Pb4SnSe4Te [R3m, no. 160], -2.25% isotropic strain within the (0001) plane; LDA; average volume per atom: 28 Å^3/atom
ZrS2 [Fm-3m, no. 225]; PBE+D3(BJ); cell parameter a: 6.198 Å; theoretical density: 4.335 g/cm^3; nearest-neighbor distance averaged over all atoms: 2.684 Å; shortest interatomic distance involving Zr: 2.684 Å; vs experimental value: ZrS2 (hexagonal, P-3m1): density 3.82 g/cm³ (298 K)
chalcopyrite MgSiN2 [I-42d, no. 122], +2.25% isotropic strain within the (001) plane; GGA-PBE; calculated minimum direct energy gap: 3.686 eV; vs experimental value: MgSiN2 (Pna21): smallest direct gap 6.35 eV (film, optical transmittance)
CdI2-type HfSe2; r2SCAN+rVV10; calculated minimum direct energy gap: 1.780 eV; vs experimental value: smallest direct gap 2.02 eV (1T, reflectivity)
BC2P [P2221], -3.6% uniaxial strain along [100], other dimensions held; PBE0@PBE; calculated E_gap: 2.3 eV
Sr2TiSnO6 [Fm-3m, no. 225], lattice parameters set to Ba2TiSnO6 values; GGA-PBE; VRH Poisson's ratio: 0.234; longitudinal wave speed c_L in a polycrystal: 6.535 km/s; v_t (polycrystal): 3.853 km/s; Θ_D (elastic): 530.4 K
PbZnSSe [P4/mmm, no. 123]; GGA-PBEsol; cell parameter a: 3.950 Å; length of lattice vector c: 5.746 Å; theoretical density: 7.106 g/cm^3; nearest-neighbor distance averaged over all atoms: 2.793 Å
ordered Hg0.5Zn0.5S [P63mc, no. 186]; Stillinger-Weber (force field); shear modulus (VRH average): 28.22 GPa; polycrystalline Young's modulus (Hill): 76.38 GPa; C11: 130.2 GPa; C12: 67.38 GPa; C13: 63.81 GPa; C33: 129.9 GPa
LiSbF2Br2 [Pmn21]; LDA; hole effective mass m_h* harmonically averaged over directions: 1.383 mₑ
PdAuCu2Sn2 [Fmm2]; GGA-PBEsol; average DOS within approximately ±0.4 eV of the Fermi level: 0.332 states/eV per atom
TiO2 [P42/nmc, no. 137], at p = 2 GPa; TPSS; average volume per atom: 10 Å^3/atom; vs experimental value: TiO2 (P42/mnm) at ambient pressure: volume 10.41 Å³/atom (diffraction)
AlBNAs [P-6m2, no. 187]; PBE+D3(BJ); formation energy: -0.2 eV/atom
Al2Pb [I4/mmm]; r²SCAN; average volume per atom: 22 Å^3/atom
GeBiSb3Te7 [P3m1, no. 156], +1.5% isotropic strain within the (0001) plane; rev-vdW-DF2; lattice strain Δd/d_0 of the (0001) planes: -1.619 %
rock-salt HfN [Fm-3m]; vdW-DF-cx; average DOS within approximately ±0.2 eV of the Fermi level: 0.299 states/eV per atom; Fermi-surface average of v_F: 11.12 10⁵ m/s
Pd, -3% isotropic strain within the (001) plane; LDA; average volume per atom: 14 Å^3/atom; vs experimental value: unstrained Pd (Fm-3m): volume 14.71 Å³/atom (diffraction)